Simulation summary

| Formula | Symmetry | Case | Theory | Remark | Result | observed |
|---|---|---|---|---|---|---|
| Sr2ZrSnO6 | I4/m | Na substituting for Sr, 1 in 6 | DFT-PBEsol | - | unit-cell edge length a 5.722 Å; unit-cell edge length c 8.248 Å; average distance from the dopant site to its 8 nearest neighbors 2.771 Å; per-atom volume change ΔV/V0 -0.039 % | - |
| (11-20)-oriented Ti4C3N surface | R-3m | 7.6 Å film | DFT-PBEsol | - | workfunction 3.94 eV | - |
| Bi2Te2Se | R-3m | sheet, 3 layers | PBE+D3 | - | ionization potential (IP) 5.04 eV | - |
| L12 MnZn3 | Pm-3m | (111) surface, 8.8 Å film | DFT-PBEsol | not the ground state | density of states within about 0.2 eV of the Fermi energy 0.585 states/eV per atom; maximum site-projected spin moment 3.594 Bohr magnetons | - |
| MgHgCd3Se5 | Cm | - | DFT-r2SCAN | - | harmonic mean of the directional hole effective masses 0.248 m_e | - |
| (11-20)-oriented Zn2MgO3 surface | P3m1 | 9.8 Å film | r²SCAN+D3(BJ)-ATM | - | γ_surf 1.41 J/m2 | - |
| RuCoPd2Si8 | P2/m | neutral Co-on-Pd antisite (site 1 of 2), 24-atom cell, from the pure elements | PW91 | doubtful: it includes the strain energy of another functional's geometry | formation energy -0.89 eV | - |
| In5GaTe6 | - | sheet | SCAN | - | ionization potential (IP) 5.58 eV | - |
| AlGa5As6 | Pm | tin-on-gallium substitution (site 4 of 5), 1 in 10 | DFT-r2SCAN | - | unit-cell edge length a 7.020 Å; cell length b 4.058 Å; unit-cell edge length c 9.920 Å; average distance from the dopant site to its 4 nearest neighbors 2.631 Å; per-atom volume change ΔV/V0 3.425 % | - |
| Zn2MgCdO4 | Amm2 | - | DFT-PBE | - | harmonic mean of the directional hole effective masses 0.528 m_e | - |
| AgSe | F-43m | neutral silver vacancy defect, 32-atom cell | DFT-PBEsol | - | density of states within about 0.4 eV of the Fermi energy 0.819 states/eV per atom | - |
| AuYGe | P63mc | - | DFT-PBEsol | - | ΔEf -0.92 eV atom⁻¹ | - |
| aluminium arsenide (AlAs) | - | - | GFN1-xTB (tight binding) | - | longitudinal sound velocity vl (polycrystalline) 5.177 km s⁻¹; polycrystalline transverse sound velocity 2.654 km s⁻¹; elastic-constant Debye temperature TD 317.5 K | longitudinal speed of sound 5.7 km/s (approximate, derived from GaAs/AlAs superlattice line frequencies with elastic model, along growth axis, Raman folded acoustic phonons), Debye temperature 417 K (cubic, 300 K) |
| (100)-oriented ZnCu2 surface | I4/mmm | 6.6 Å film | DFT-PBEsol | - | average nearest-neighbor distance 2.469 Å; film thickness (nucleus to nucleus) 5.399 Å; closest atom–atom distance 2.439 Å | - |
| ordered W0.5Mo0.5Se2 | P-3m1 | neutral interstitial hydrogen atom, 36-atom cell, from the pure elements | PBE+D3(BJ) | doubtful | formation energy 1.08 eV | - |
| Si3C | P-4m2 | Ga substituting for Si (next to 2 C), under +1.2% of biaxial strain in the (001) plane, 1 in 24 | GFN1-xTB (tight binding) | - | density of states within about 0.4 eV of the Fermi energy 0.206 states/eV per atom | - |
| Cd2SSe | Cm | - | DFT-PBE | - | largest normal-mode wavenumber at the simulation cell's Brillouin-zone center 257.5 cm^-1 | - |
| HfSiC2 | R3m | (11-20) surface, 8.2 Å film | DFT-PBE | doubtful: it includes the strain energy of another functional's geometry | γ_surf 1.38 J/m2 | - |
| Pt3Pa | P63/mmc | - | r²SCAN+D3(BJ)-ATM | - | density of states within about 0.4 eV of the Fermi energy 0.506 states/eV per atom | - |
| (110)-oriented rock-salt zinc monoxide surface | - | 7.7 Å film | DFT-PBEsol | doubtful: it includes the strain energy of another functional's geometry | γ_surf 1.66 J/m2 | - |
| NbTa2N3 | P3 | antimony-on-niobium substitution (3-fold site), 1 in 6 | DFT-r2SCAN | - | density of states within about 0.4 eV of the Fermi energy 0.120 states/eV per atom | - |
| (110)-oriented Li2ClF surface | P4/mmm | 11.8 Å film | HSE06+D3(BJ) | doubtful: the cells may differ in a second way, such as a distortion that only some of them made, so their differences needn't come from the stated change | theoretical bandgap 7.55 eV | - |
| ordered Cd0.5Mg0.5S | P3m1 | copper-on-cadmium substitution, 1 in 9 | AM05 | - | total spin moment per cell 0.998 Bohr magnetons; maximum site-projected spin moment 0.341 Bohr magnetons | - |
| O3-type sodium thiochromite | - | iodine-on-sulfur substitution, 1 in 14 | r²SCAN+rVV10 | - | total spin moment per cell 22 Bohr magnetons; maximum site-projected spin moment 2.996 Bohr magnetons | - |
| (100)-oriented Sc5YN6 surface | C2/m | 13.8 Å film | DFT-PBE | - | average nearest-neighbor distance 2.241 Å; film thickness (nucleus to nucleus) 11.51 Å; closest atom–atom distance 2.191 Å | - |
| MnO2 | - | (100) film, about 9 Å thick | DFT (LDA) | not the ground state | maximum site-projected spin moment 2.330 Bohr magnetons | - |
| Ta3NbS7Se | P3m1 | neutral S vacancy (site 6 of 7), 36-atom cell | PBE+D3(BJ) | - | density of states within about 0.4 eV of the Fermi energy 0.589 states/eV per atom | - |
| (110)-oriented ordered PbS0.4Se0.6 surface | C2/m | 12.3 Å film | DFT (LDA) | - | ionization potential (IP) 4.84 eV | - |
| β-Ge3N4 | P63/m | (0001) surface, 4.6 Å film | DFT-PBE | - | electron affinity (EA) 5.67 eV | - |
| W2Mo3N5 | P-6m2 | - | AM05 | - | density of states within about 0.4 eV of the Fermi energy 0.548 states/eV per atom | - |
| WC-type tantalum(III) nitride | - | - | DFT-PBE | - | V/N 11.0 Å3/atom | volume 10.78 Å³/atom (diffraction) |
| MoTaN2 | P-3m1 | - | DFT-PBE | - | unit-cell edge length a 2.895 Å; unit-cell edge length c 5.789 Å | - |